{"formula": "Cs2CrBr2Cl4", "sg": "#69", "xc": "r2SCAN+U+rVV10", "energy of formation [eV per atom]": -1.58}
{"formula": "CdTcF6", "sg": "#148", "xc": "r2SCAN shifted to the HSE06 gap", "onset of direct absorption at 1 per μm [eV]": 5.32, "calculated onset above band gap [eV]": 1.13, "onset of direct absorption at 10 per μm [eV]": 6.91, "direct absorption at 589 nm [per μm]": 0.00, "efficiency of an ideal solar cell 0.5 μm thick by direct absorption [%]": 0.0}
{"formula": "thortveitite-type dicalcium diarsenate", "sg": "#12", "xc": "r2SCAN meta-GGA", "field gradient Vzz (Ca) [×10²¹ V/m²]": 2.30, "field gradient's asymmetry (Ca)": 0.51, "quadrupole coupling size (Ca) [MHz]": 2.27, "highest NQR line (Ca) [MHz]": 0.474, "field gradient Vzz (As) [×10²¹ V/m²]": 16.2, "field gradient's asymmetry (As)": 0.06}
{"formula": "Y4FeCl4", "sg": "#15", "xc": "r2SCAN+rVV10", "volume [Å³ per atom]": 25.5}
{"formula": "YAgF4", "sg": "#62", "xc": "r2SCAN meta-GGA", "electron density of states mass [m_e]": 0.69, "effective density of conduction states at 300 K [per cm³]": 1.4e+19, "distance to the next conduction band [eV]": 0.18, "hole mass [m_e]": 5.6, "hole density of states mass [m_e]": 8.3, "effective density of valence states at 300 K [per cm³]": 6e+20}
{"formula": "ZnAl2TeSe3", "sg": "#1", "xc": "r2SCAN+rVV10", "hydrostatic bulk modulus [GPa]": 44.0}
{"formula": "CaCuAgGa2", "sg": "#119", "xc": "r2SCAN meta-GGA", "nearest neighbours (Ga–Ga) [Å]": 2.51, "nearest neighbours (Ag–Ga) [Å]": 2.53, "nearest neighbours (Cu–Ga) [Å]": 2.53, "nearest neighbours (Ca–Ga) [Å]": 3.28}
{"formula": "RuCuZn4", "sg": "#65", "xc": "r2SCAN meta-GGA", "absorption of a small sphere in water (400 to 700 nm) [μm²/μm³]": 21, "absorption of a small sphere in water (700 to 1350 nm) [μm²/μm³]": 6.8}
{"formula": "Ti4WC5", "sg": "#166", "xc": "r2SCAN meta-GGA", "field gradient Vzz (W) [×10²¹ V/m²]": -11.3, "field gradient's asymmetry (W)": 0.00}
{"formula": "Sr19In8N7", "sg": "#225", "xc": "r2SCAN+rVV10", "states at the Fermi level [per eV per atom]": 0.19}
{"formula": "LiLa4AlO8", "sg": "#65", "xc": "r2SCAN meta-GGA", "electron density of states mass [m_e]": 0.57, "effective density of conduction states at 300 K [per cm³]": 1.1e+19, "distance to the next conduction band [eV]": 1.57, "hole mass [m_e]": 2.1, "hole density of states mass [m_e]": 5.5, "effective density of valence states at 300 K [per cm³]": 3.2e+20}
{"formula": "C15H12N4", "sg": "P-1", "xc": "r2SCAN+rVV10", "distance to the next valence band [eV]": 0.00}
{"formula": "Ba2FeWO6", "sg": "R-3m", "xc": "r2SCAN+U", "energy above hull [meV/atom]": 41, "density [g/cm³]": 7.24}
{"formula": "Tl3U2TiSe6", "sg": "C2/m", "xc": "HSE06 hybrid DFT", "calculated least direct gap [eV]": 0.48}
{"formula": "HfMoSn4", "sg": "#140", "xc": "r2SCAN meta-GGA", "plasma frequency [eV]": 2.66, "rms Fermi velocity [×10⁵ m/s]": 6.33, "resistivity times mean free path [×10⁻¹⁶ Ω m²]": 46.1, "lowest plasma frequency [eV]": 2.65, "highest plasma frequency [eV]": 2.70, "resistivity times mean free path along best axis [×10⁻¹⁶ Ω m²]": 44.5}
{"formula": "Zr3SnS", "sg": "#62", "xc": "r2SCAN meta-GGA", "states at the Fermi level [per eV per atom]": 0.41}
{"formula": "GdNpRu2", "sg": "#123", "xc": "r2SCAN meta-GGA", "width of hyperbolic range [eV]": 0.00, "mean interband ε2 from 800 to 2500 nm": 43}
{"formula": "Ni5GeTe2", "sg": "#139", "xc": "r2SCAN+rVV10", "absorption of a small sphere in water (400 to 700 nm) [μm²/μm³]": 24, "absorption of a small sphere in water (700 to 1350 nm) [μm²/μm³]": 3.9}
{"formula": "Lu(SeO3)F", "sg": "#14", "xc": "r2SCAN meta-GGA", "distance to the next valence band [eV]": 0.00}
{"formula": "Sr2CaCl6", "sg": "#136", "xc": "r2SCAN+rVV10", "energy of formation [eV per atom]": -2.83}
{"formula": "trichloroethane (C2H3Cl3)", "sg": "#14", "xc": "r2SCAN+rVV10", "hole mass (at 26° from a) [m_e]": 3.0, "hole mass (at 3° from [101]) [m_e]": 8.8, "hole mass (along b) [m_e]": 9.6}
{"formula": "BeS", "sg": "P42/mnm", "xc": "r2SCAN meta-GGA", "shear modulus [GPa]": 49.6, "Young's modulus [GPa]": 126, "Poisson ratio": 0.27, "density [g/cm³]": 2.26, "hydrostatic bulk modulus [GPa]": 89.2, "universal anisotropy index": 0.33, "observed": "BeS (F-43m): bulk modulus = 105 GPa; BeS (cubic, F-43m): density = 2.36 g/cm³ (298 K)"}
{"formula": "PbRuF7", "sg": "#2", "xc": "r2SCAN+rVV10", "energy above hull [meV/atom]": 0.0, "cohesive energy [eV/atom]": 4.03, "density [g/cm³]": 6.19, "formation energy with spin-orbit coupling [eV/atom]": -2.210}
{"formula": "Ti5Ta4Nb2", "sg": "#2", "xc": "r2SCAN meta-GGA", "electrons per atom (filled shells, Ti 3d)": 2.9, "band centre from the Fermi level (filled shells, Ti 3d) [eV]": -1.12, "electrons per atom (filled shells, Ta 5d)": 4.1, "band centre from the Fermi level (filled shells, Ta 5d) [eV]": -1.69, "electrons per atom (filled shells, Nb 4d)": 4.4, "band centre from the Fermi level (filled shells, Nb 4d) [eV]": -1.62}